Calculated properties

PtNi₆ intermetallic (space group C2/m) by LDA -> closest atom–atom distance 2.388 Å
palladium ditelluride (PdTe₂) (space group Pa3̄), (001) slab, 13.5 Å thick by r²SCAN (remark: doubtful: the k-mesh, or the interpolation on it, may be too coarse) -> vacuum work function 4.6 eV
ScNbS₂Se₂ (space group Pm) by optB88-vdW -> density of states within about 0.4 eV of the Fermi energy 0.229 states/eV per atom
Cu3Al (space group Pmmn), (100) surface, 8.5 Å film by r²SCAN -> vacuum work function 4.9 eV
ordered MoS₁.₂₅Te₀.₇₅ (space group P3m1), Ta substituting for Mo (Ta(Mo)) (site 4 of 4), site fraction 1/16 by PBE -> computed E_gap (HOMO-LUMO) 0.000 eV
Ta₃W₂Cr₃N₄ (tantalum tungsten chromium nitride) (space group P4mm) by PET-OMat-S (machine-learned potential) -> ΔEf -0.6 eV/atom
NbMoSe₄ (niobium molybdenum selenide) (space group P6̄m2), Te substituting for Se (Te(Se)) (next to 3 Nb), site fraction 1/16 by PBE+D3(BJ) -> energy of substitution 0.8 eV
ordered Ta₀.₅Nb₀.₅S₂ (space group P6̄m2), neutral Nb antisite on the Ta site (Nb(Ta)), supercell of 24 atoms by rVV10 (remark: doubtful: the cells may differ in a second way, such as a distortion that only some of them made, so their differences needn't come from the stated change) -> mean outward displacement of first-shell atoms from the defect site 0.004 Å, maximum host-atom displacement 0.062 Å
Ta₃NbSi₄C₈ (space group I4̄m2) by PET-OMat-S (machine-learned potential) -> ΔEf 0.2 eV/atom
YNbV₅Sn₆ intermetallic (space group Cmm2) by LDA (remark: doubtful: it includes the strain energy of another functional's geometry) -> mixing enthalpy with respect to P6/mmm YNb₆Sn₆ and P6/mmm YV₆Sn₆ 11.52 meV/atom
ζ′-Au₅Sn, neutral Au antisite on the Sn site (Au(Sn)), in the tin-rich limit, using a cell of 24 atoms by PET-OMat-S (machine-learned potential) -> formation energy E_f 0.5 eV
Ga3Al9O16N2 (space group P1), close pair by MACE-MPA-0 (machine-learned potential) -> defect–defect interaction energy (negative if attractive) 0.520 eV
In2GaSb3 (space group P3m1), (11-20) surface, 6.8 Å film by PBEsol -> ionisation energy 4.6 eV
CuPt-type In₀.₅Al₀.₅P, Si substituting for Al (Si(Al)), site fraction 1/7 by PBEsol (remark: doubtful) -> total spin magnetic moment of the cell 0.395 μB, max. atomic spin moment ms 0.021 μB
YLuV₂O₈ (yttrium lutetium vanadium oxide) (space group I4̄) by HSE06 (remark: doubtful: it includes the strain energy of another functional's geometry) -> mixing enthalpy with respect to I41/a YVO₄ and I41/a LuVO₄ 0.628 meV/atom
LiSrSbS₃(010) slab (space group P2₁/c), 12.4 Å thick by HSE06@PBE -> ionisation energy 5.6 eV
elemental silver (Ag) (space group Fm3̄m), (110) slab, 7.1 Å thick by revPBE+D3(BJ) (remark: doubtful) -> density of states within about 0.2 eV of the Fermi energy 0.254 states/eV per atom
Ba2TeS5 (space group Cmm2) by PBEsol -> computed bandgap 1.0 eV
SnGe₂ (tin germanide) (space group P3m1), (112̄0) slab, H-terminated 6.4 Å slab by PBE -> conduction band minimum below the vacuum level 3.8 eV
Ga₄Al₃Sb₇ (gallium aluminum antimonide) (space group Cm), neutral Sb monovacancy (V(Sb)) (site 4 of 7), 42-atom simulation cell, with respect to the elemental phases by PW91 (remark: doubtful: it includes the strain energy of another functional's geometry) -> formation energy E_f 2.4 eV
indium(II) telluride-I(101) slab, 5.5 Å thick by PBE -> ionisation energy 4.6 eV
CuIn₅Se₈ (copper indium selenide) (space group F4̄3m), neutral Cu antisite on the Se site (Cu(Se)) (next to 1 Cu and 3 In), supercell of 28 atoms by r²SCAN -> density of states within about 0.4 eV of the Fermi energy 0.187 states/eV per atom
tantalum monocarbide (TaC) (space group P6₃mc), (101̄0) slab, 8.8 Å thick by PBEsol -> vacuum work function 4.6 eV; vs experimental value: TaC (Fm-3m): work function = 4.38 eV
Pt₄Ag₄MgPb₃ intermetallic (space group Pmm2) by EAM (force field) (remark: doubtful: it relaxed to a cell whose proportions differ from the given one's by over 8%) -> θD from elastic constants 169.4 K
Cd2SSe (space group P3m1), (11-20) surface, 4.2 Å film by PBE+D3(BJ) -> ionisation energy 6.0 eV
MgZn₅O₆ (magnesium zinc oxide) (space group Cm), neutral Zn monovacancy (V(Zn)) (site 4 of 5), supercell of 24 atoms by HSEsol -> computed max. energy gap near EF 1.670 eV, computed E_gap (HOMO-LUMO) 0.000 eV, total spin magnetic moment of the cell 2 μB, max. atomic spin moment ms 0.495 μB
alpha-lithia by PBEsol -> cell volume per atom 8 Å³/atom; vs experimental value: volume = 8.18 Å³/atom (diffraction)
willemite-II Si3N4 (space group I-43d), C substituting for N, 1 in 16 by PBEsol -> unit-cell parameter a 6.499 Å, ⟨d⟩ from the doped site to its 3 NNs 1.825 Å, relative variation of the volume per atom 1.177 %
NiTeSe (space group P3m1) by r²SCAN+rVV10 -> density of states within about 0.2 eV of the Fermi energy 0.442 states/eV per atom, mean magnitude of the group velocity on the Fermi surface 5.612 10⁵ m/s
WFeCo₂P₂ (tungsten iron cobalt phosphide) (space group Pmn2₁), (100) slab, 3.6 Å thick by PBEsol -> mean nearest-neighbour distance 2.274 Å, film thickness (nucleus to nucleus) 2.273 Å, closest atom–atom distance 2.188 Å
Na3Cl2Br (space group P-6m2), neutral Na vacancy (next to 6 Cl), 24-atom cell by LDA (remark: doubtful: the moment doesn't fit the electron count, so bands are partly filled on this k-mesh) -> total spin magnetic moment of the cell 0.566 μB, max. atomic spin moment ms 0.098 μB
TaNSe(001) slab (space group P2₁/c), 5.6 Å thick by PBEsol -> ionisation energy 5.7 eV